DFT results

FeNi3(100) slab (I4/mmm, #139), 3.5 Å film
functional: DFT-LDA
computed bandgap energy: 0.00 eV

rhombohedral lithium metaniobate(11-20) slab (R3c, #161), 5.2 Å film
functional: HSE06@PBE
computed bandgap energy: 5.44 eV
experiment: bulk LiNbO3 (trigonal, R3c): band gap = 4.0 eV

CsRb (Pm-3m), (110) surface, 20.3 Å film
functional: MS2
computed bandgap energy: 0.00 eV

MgSiO3 (C2/m), (100) surface, 18.8 Å film
functional: HSE06@PBE
computed bandgap energy: 6.26 eV
experiment: bulk MgSiO3 (enstatite, Pbca): band gap = 8.8 eV (300 K, normal-incidence specular reflectance)

AsGaIn2Sb2(11-20) slab (P3m1, #156), 6.6 Å film
functional: DFT (PBE)
computed bandgap energy: 0.28 eV

PdSeS (Pca21), (010) surface, 5.9 Å film
functional: rev-vdW-DF2
computed bandgap energy: 0.85 eV
experiment: bulk PdSeS (alloy, Pbca): band gap = 0.65 eV

chalcopyrite CaGeN2(110) slab, 5.7 Å film
functional: HSE06@PBE
computed bandgap energy: 2.89 eV

lithium aluminium oxide (LiAlO2) (P4_12_12, #92), (001) facet, 7.8 Å film
functional: DFT (PBEsol)
computed bandgap energy: 3.79 eV

indium monophosphide (InP), (110)-oriented film, about 8 Å thick, with Sb for the outermost P
functional: hybrid DFT (HSE06)
computed bandgap energy: 1.26 eV

B2 muriate of potash(110) slab, 8.1 Å film
functional: HSE06@PBE
computed bandgap energy: 5.36 eV
experiment: bulk KCl (NaCl structure, Fm-3m): band gap = 8.5 eV (approximate value)

zinc-blende CdSe (F-43m), (110) surface, 11.0 Å film
functional: HSE06@PBE
computed bandgap energy: 1.91 eV
experiment: bulk CdSe (zincblende, F-43m): band gap = 1.7 eV (300 K)

wurtzite GaAs (P63mc), (11-20) surface, 10.2 Å film
functional: DFT (PBE)
computed bandgap energy: 1.13 eV
experiment: bulk GaAs (zincblende, F-43m): band gap = 1.42 eV (300 K, spectroscopic ellipsometry)

Hf4GeSiN8 (C2/m)
functional: HSE06@PBE
computed bandgap energy: 2.00 eV

elemental rhodium (Rh), (110)-oriented film, about 8 Å thick
functional: DFT-LDA
computed bandgap energy: 0.00 eV

ordered InSe0.25S0.75 (R3m, #160)
functional: PBE0
computed bandgap energy: 1.93 eV

ordered Sb2Se1.5Te1.5 (C2/m, #12), atomically thin sheet, 1 layer
functional: HSE06+D3(BJ)
computed bandgap energy: 0.95 eV
experiment: bulk Sb2Se1.5Te1.5 (alloy): optical gap = 0.09 eV (optical properties)